DFT results

Task: estimate the PBEsol result for MoGaAs in I4mm (+1.6% biaxial strain in the (110) plane, other dimensions held).
Answer: average distance from each atom to its closest neighbor 2.652 Å, shortest Mo–neighbor distance in the first coordination shell 2.624 Å and longest Mo–X distance (X = first-shell neighbor) 3.306 Å

Task: estimate the SCAN result for hexagonal In2GaAlSe6 in P-6m2, #187 (remark: doubtful: it includes the strain energy of another functional's geometry).
Answer: formation energy from the elements -0.55 eV atom⁻¹

Task: estimate the PBE result for Cu2Sb in P4/nmm.
Answer: N(E) within ~0.4 eV of EF 0.320 states/eV per atom

Q: What does LAK give for AgCuIn in R3m (remark: doubtful)?
A: The N(E) within ~0.2 eV of EF is 0.297 states/eV per atom.

Q: What does PBE0@PBE give for monoclinic InP3O9 in Cc, #9 (-0.8% biaxial strain in the (001) plane)?
A: The calculated Eg is 7.11 eV.
When unstrained InP3O9 (phase not stated) is measured, the band gap is 5.6 eV.

Task: estimate the PBEsol result for rock-salt TbAs (+0.5% uniaxial strain along [110]).
Answer: N(E) within ~0.2 eV of EF 3.026 states/eV per atom, mean Fermi velocity ⟨vF⟩ 0.481 10⁵ m/s, spin polarization around the Fermi energy -95.65 %, maximum local spin moment 5.800 μB, total energy per atom referenced to zero strain 0.139 meV atom⁻¹ and applied uniaxial stress (σ > 0 for tension) 0.529 GPa
Measurements on unstrained TbAs (Fm-3m) find an ordered moment of 7.7 μB (powder, for Tb, neutron diffraction).

Task: estimate the PBEsol result for monoclinic Zn2Al3 in C2/m, #12 (+2% biaxial strain in the (100) plane, other dimensions held).
Answer: average distance from each atom to its closest neighbor 2.796 Å, shortest Al–neighbor distance in the first coordination shell 2.791 Å and longest Al–X distance (X = first-shell neighbor) 2.877 Å

Q: What does PBE give for rhombohedral CuNbO3 in R3c, #161 (remark: doubtful)?
A: The average distance from each atom to its closest neighbor is 1.934 Å.

Q: What does LDA give for Sn2Sb2Se5 in Cm (-1% uniaxial strain along [100])?
A: The cell volume per atom is 26.7 Å³/atom.

Task: estimate the PBEsol result for Mo4GaSe8 in F-43m.
Answer: N(E) within ~0.4 eV of EF 0.379 states/eV per atom, spin polarization around the Fermi energy -22.35 % and maximum local spin moment 0.200 μB

Task: estimate the GW (G0W0 from PBE) result for Mo2Se3Te in P3m1.
Answer: calculated Eg 0.85 eV
Experimentally, Mo2Se3Te (alloy, P63/mmc) has an optical gap of 1.42 eV (1 layer, photoluminescence peak).

Task: estimate the revTPSS result for monoclinic SnSi2O6 in C2, #5 (-0.8% biaxial strain in the (001) plane).
Answer: average electron effective mass 0.58 mₑ

Task: estimate the PBE result for orthorhombic In2Ga2AlSb5 in Imm2, #44 (-1.5% biaxial strain in the (001) plane).
Answer: cell volume per atom 32.0 Å³/atom

Q: What does r²SCAN+SOC give for Cu3GaN in Pm-3m?
A: The cell volume per atom is 12.2 Å³/atom.

Q: What does PET-OMAD-S (machine-learned potential) give for monoclinic Nb6As5P in C2, #5?
A: The Hill shear modulus is 77.95 GPa, the Young's modulus (Voigt–Reuss–Hill average) is 201.1 GPa, the Poisson's ratio (Hill) is 0.290, the isotropic aggregate VP is 5.786 km/s, the shear sound speed (polycrystalline) is 3.147 km/s and the θD from elastic constants is 407.1 K.

Q: What does LDA give for wurtzite BP?
A: The lattice parameter a is 3.160 Å, the unit-cell edge length c is 5.244 Å, the mass density is 3.059 g cm⁻³, the average distance from each atom to its closest neighbor is 1.940 Å, the shortest P–neighbor distance in the first coordination shell is 1.940 Å and the longest P–X distance (X = first-shell neighbor) is 1.962 Å.
Measurements on BP (cubic, F-43m) find a density of 2.97 g/cm³ (theoretical density).